Calculated properties

r2SCAN gives Cu5InO4 in No. 2 a V/N of 12.9 Å³ per atom.
r2SCAN gives Mn2IrPd2Cu in No. 123 a modulus of rigidity of 73 GPa and a Young's modulus of 191 GPa.
r2SCAN gives Ga5Ge2Bi in No. 12 an E_form of 0.06 eV atom⁻¹.
r2SCAN+U gives Cr2O3 (chromia) in No. 155 a mass per unit volume of 5.20 g cm⁻³ and an energy relative to competing phases of 35 meV/atom. Experimentally, Cr2O3 (eskolaite, R-3c) has a density of 5.21 g/cm³ (298 K).
DD-RSH-CAM with spin-orbit coupling gives YAsO4 (yttrium arsenate) in No. 63 a calculated energy gap of 8.08 eV.
r2SCAN gives Pa2CoC2 in No. 139 a V/N of 15.4 Å³ per atom.
r2SCAN predicts that VNi9In2 in No. 123 has a maximum local magnetic moment of 0.37 μB, a magnetization of 0.12 T and an abs((N_↑ − N_↓)/(N_↑ + N_↓)) at E_F of 43 %.
r2SCAN predicts that the Ni5Pt7(110) surface in No. 123 has an E_surf of 2.15 J/m2.
the learned potential PET-OMATPES, at its own relaxed structure and not DFT's gives TiCo5Bi in No. 147 a volume V after geometry optimisation with a machine-learned force field of 14.44 Å³ per atom, a formation energy from a machine learning potential at its own optimized geometries of -0.059 eV atom⁻¹ and a MLIP energy above competing phases (MLIP-relaxed structures) of 62 meV/atom.
r2SCAN predicts that Ca2WAl in No. 74 (remark: the magnetic order is undecided) has a net magnetization of 0.04 Bohr magnetons per atom.
r2SCAN gives Sr4TaP in No. 164 an energy relative to competing phases of 73 meV/atom and an electronic DOS g(E_F) of 0.58 per eV per atom.
r2SCAN predicts that MnCo7Al6 in R-3 has a net magnetization of 0.37 Bohr magnetons per atom.
r2SCAN predicts that Mg3(PO4)2 (magnesium phosphate) in No. 64 has a V/N of 9.8 Å³ per atom. Experiment gives Mg3(PO4)2 (P21/c) a volume of 12.18 Å³/atom (diffraction).
r2SCAN predicts that YScMnNiIr in C2 has a V/N of 18.3 Å³ per atom.
r2SCAN predicts that CaFeIn3O4 in No. 8 has an E_form of -1.69 eV atom⁻¹.
r2SCAN predicts that Ca3AlSb3 in Pnma has a V/N of 29.7 Å³ per atom.
r2SCAN predicts that the Be2CO4(101) surface in No. 122 (remark: may be polar) has an E_surf of 1.86 J/m2.
r2SCAN predicts that Ba7Gd6NiTe12 in No. 148 has a modulus of rigidity of 18 GPa and a Young's modulus of 45 GPa.
HSE06 gives Lu2CuO4 in No. 139 a calculated E_g^dir of 3.29 eV, a mass per unit volume of 9.58 g cm⁻³ and an energy relative to competing phases of 92 meV/atom.
r2SCAN predicts that Fe2(P2O7)Cl2 in No. 5 has an E_form of -1.92 eV atom⁻¹.
r2SCAN gives Mo4Ir5Ge in P21/m a mass per unit volume of 16.02 g cm⁻³, an energy relative to competing phases of 81 meV/atom, a cohesive energy E_c of 6.46 eV atom⁻¹ and an electronic DOS g(E_F) of 0.53 per eV per atom.
r2SCAN gives Cu5O4F in No. 191 a maximum local magnetic moment of 0.50 μB, a magnetization of 0.17 T, an abs((N_↑ − N_↓)/(N_↑ + N_↓)) at E_F of 100 % and an energy of the lowest non-ferromagnetic order relative to the ferromagnetic state of 8 meV per magnetic atom.
r2SCAN gives CuAlSnGeAs4 in No. 82 a net magnetization of 0.00 Bohr magnetons per atom.
r2SCAN gives Co3Ge in No. 63 a net magnetization of 1.05 Bohr magnetons per atom.